First-principles data

Within DFT-HSE06, tetragonal Sc₄TiO₄ [I4/m, no. 87] (on the lattice of Sc4TiN4) is found to have a calculated band gap of 0.00 eV. tetragonal Rb₂NaTiOF₅ [I4mm, no. 107] was studied in AM05, where its E_f equals -3.12 eV per atom. Within DFT-r2SCAN, trigonal VMoAs₂ [P3̄m1, no. 164] (on the lattice of VMoP2) is found to have a phonon contribution to the basal-plane electrical resistivity at room temperature of 25.63 μΩ-cm, a ρph(300 K) along c of 15.59 μΩ-cm, an electron-phonon coupling constant λ of 0.266 and a mean free path of electrons at room temperature of 6.841 nm. tetragonal BaPbGa₂Al₂Se₈ [P422, no. 89] was studied in DFT-PBEsol, where its average volume per atom equals 26.7 Å3/atom. monoclinic LaAlSeS [Pm, no. 6] was studied in PET-OMAD-S (machine-learned potential), where its K0 equals 60 GPa. Within PET-OMAD-S (machine-learned potential), tetragonal ZnCd₄In₂S₈ [I4̄m2, no. 119] is found to have an E_f of -0.62 eV per atom. Within DFT-PBEsol, monoclinic HgN₂ [C2/m, no. 12] is found to have a lowest q = 0 optical phonon frequency ν_opt (minus sign if imaginary) of -37.66 1/cm. SrO [P63/mmc] (started as P63/mmc) was studied in r²SCAN0, where its calculated minimum direct band gap equals 4.928 eV and its energy relative to the rock-salt phase equals 91.81 meV atom⁻¹. In experiments on SrO (phase not stated), the smallest direct gap is 5.79 eV (2 K, at X). Within PET-MAD-S 1.6 (machine-learned potential), cubic Mo₆IrAl [Pm3̄, no. 200] is found to have a shear modulus (VRH average) of 116.4 GPa, an E_Hill of 292.2 GPa, a C11 of 395.8 GPa, a C12 of 100.2 GPa, a C44 of 99.22 GPa and a Poisson's ratio (Hill) of 0.255. rhombohedral MnPtF₆ [R3̄, no. 148] (+2% uniaxial strain along [11-20]) was studied in DFT-HSE06, where its average volume per atom equals 14.5 Å3/atom. When unstrained MnPtF6 (R-3) is measured, the volume is 13.30 Å³/atom (diffraction). Within DFT-PBEsol, monoclinic Sn₆S₅Te [C2/m, no. 12] is found to have a lowest q = 0 optical phonon frequency ν_opt (minus sign if imaginary) of -42.68 1/cm. Within DFT-PBEsol, rhombohedral BaIrCuZn [R3m, no. 160] is found to have a calculated band gap of 0.00 eV. tetragonal PdPt₅Cu₂ [I4/mmm, no. 139] was studied in PET-OMat-S (machine-learned potential), where its transverse acoustic velocity vT in polycrystalline form equals 1.923 km s⁻¹ and its Debye temperature (elastic) equals 263.3 K. Within DFT-r2SCAN, Rb2NaRhI2Br4 [C2/m] (remark: doubtful) is found to have an effective mass of electrons of 1.20 mₑ. Within vdW-DF2, tetragonal MgCdZn₂Se₄ [I4̄2m, no. 121] is found to have an average volume per atom of 27.7 Å3/atom. Within DFT-PBEsol, tetragonal CdIn₂GeAs₄ [I4̄2m, no. 121] is found to have a K0 of 58 GPa.